Computed values

At the r²SCAN level, CdZn4SSe4 (Imm2) shows a lowest zone-centre optic mode frequency (negative when imaginary) of 41.34 1/cm, a Tr(κL)/3 at room temperature of 6.957 W/(m K) and a direction-averaged lattice contribution to the thermal conductivity at room temperature with every element isotopically pure of 7.163 W/(m K).
At the PET-OMat-S (machine-learned potential) level, TlCu3SeS (C2/m) shows a G_VRH of 11.37 GPa, an isotropic Young's modulus in the Voigt–Reuss–Hill (VRH) scheme of 30.07 GPa, a highest Gamma-point phonon wavenumber of the calculated cell of 310.4 1/cm, a νH of 0.322, an isotropic aggregate VP of 2.446 km s⁻¹ and a transverse acoustic velocity vT in polycrystalline form of 1.253 km s⁻¹.
According to GGA-PBEsol, NbAlN2 (P3m1) has a ρλ figure of merit for basal-plane transport of 16.90 10⁻¹⁶ Ω m² and a ρλ along the c-axis of 16.13 10⁻¹⁶ Ω m².
According to LC-ωPBE, AlN (Fm-3m) (+0.5% biaxial strain in the (001) plane) has a calculated minimum direct band gap of 12.99 eV. Experiment gives AlN (F-43m) a smallest direct gap of 5.93 eV (film, spectroscopic ellipsometry).
According to SevenNet-0 (machine-learned potential), Ta4VC2N3 (P3m1) has a formation energy from the elements of -0.66 eV atom⁻¹.
At the GGA-PBEsol level, InGa2Zn (Pmmm) shows a νH of 0.404, an isotropic aggregate VP of 3.228 km s⁻¹, a transverse acoustic velocity vT in polycrystalline form of 1.296 km s⁻¹ and an elastic Debye temperature θD of 163.7 K.
According to vdW-DF2, SrSnSO6 (P312) has an electron effective mass of 0.42 m₀.
According to r²SCAN, indium sesquioxide (In2O3) (Pbcn) has a lowest zone-centre optic mode frequency (negative when imaginary) of 95.95 1/cm, an average high-frequency dielectric constant of 4.678 and a static refractive index n(0) averaged over directions of 2.163. Experimentally, In2O3 (Ia-3) has an electronic permittivity of 3.95 and a refractive index of 2.1.
According to GGA-PBEsol, BaCdAsH (P4/nmm) has an elastic stiffness c13 of 29.33 GPa, an elastic stiffness c33 of 37.81 GPa, an elastic stiffness c44 of 32.12 GPa, a νH of 0.239, an isotropic aggregate VP of 3.476 km s⁻¹ and a transverse acoustic velocity vT in polycrystalline form of 2.036 km s⁻¹.
According to HSE, PbHg2ZnTe4 (P3m1) has a mean atomic volume of 36.3 Å³/atom.
According to GGA-PBEsol, ScZrCoZn (P4mm) (+4.5% shear, axes [001] and [100]) (remark: doubtful: two programs disagree under PBEsol) has a magnetic moment per atom of 0.11 μB/atom.
According to r²SCAN, Ga2Al3P2Bi3 (R3m) has a lowest zone-centre optic mode frequency (negative when imaginary) of 27.52 1/cm, a Tr(κL)/3 at room temperature of 12.42 W/(m K), a lattice thermal conductivity κ⊥ (normal to c) at room temperature of 14.77 W/(m K) and a direction-averaged lattice contribution to the thermal conductivity at room temperature with every element isotopically pure of 12.47 W/(m K).